DFT-r2SCAN predicts that Ti₂AgYO₆ (I4̄2m, tetragonal) has a theoretical band gap of 1.78 eV.
DFT-HSE06 gives a 2D form of BiSbI₆ (strained +1.6% along both in-plane axes) a theoretical band gap of 2.90 eV.
PBE0 predicts that ZnGeN₂ (R3m, rhombohedral) has a theoretical band gap of 1.19 eV. In the lab, ZnGeN2 (Pna21) shows a band gap of 3.3 eV (approximate value).
DFT-r2SCAN gives a 2D form of WVZr₂Se₈ (remark: not the ground state) a theoretical band gap of 0.00 eV.
DFT-PBEsol predicts that a sheet of CrPS4 (-0.5% biaxial strain in its plane) has a theoretical band gap of 0.61 eV.
WC predicts that Al₃GaO₆ (R3̄, rhombohedral) (ε_biax = +2% in the (0001) plane, all other strains zero) has a theoretical band gap of 4.15 eV. Experimentally, Al3GaO6 (alloy, R-3c) has a band gap of 7.88 eV (film, XPS energy-loss onset).
DFT (LDA) gives SnAg₂Cd (F4̄3m, cubic) a theoretical band gap of 0.00 eV.
DFT (LDA) gives Ti₂Y₂O₅S₂ (I4/mmm, tetragonal) a theoretical band gap of 0.57 eV. Experimentally, Ti2Y2O5S2 (I4/mmm) has a band gap of 1.9 eV (Ruddlesden-Popper type layered perovskite, tetragonal, powder, UV-vis diffuse reflectance spectroscopy).
rev-vdW-DF2 gives Mo4Se7Te (Cm) a theoretical band gap of 0.76 eV.
DFT-HSE06 predicts that scheelite-type AgTcO4 (I41/a) has a theoretical band gap of 2.75 eV.
HSE06@PBE predicts that TlSbO₂ (P4mm, tetragonal) ((001)-plane biaxial strain: -2.25%) has a theoretical band gap of 1.53 eV.
PBE+D3(BJ) predicts that NbCl₅ (Cmcm, orthorhombic) has a theoretical band gap of 0.00 eV. As measured, NbCl5 (C2/m) has a band gap of 2.7 eV.
revPBE+D3(BJ) predicts that SnHg₂PbO₅ (P3m1, trigonal) has a theoretical band gap of 0.00 eV.
GW (G0W0@PBE) gives TiO₂ (P4₂/nmc, tetragonal) (using the ZrO₂ cell parameters) a theoretical band gap of 2.85 eV. Measurements on TiO2 (TiO2(B)) find a band gap of 3.0 eV (n-type).
DFT-PBEsol predicts that Cu₃Zn₂Ca (Cmmm, orthorhombic) has a theoretical band gap of 0.00 eV.
DFT (LDA) gives AlBN₂ (Amm2, orthorhombic) (pressure: 1 GPa) a theoretical band gap of 2.14 eV.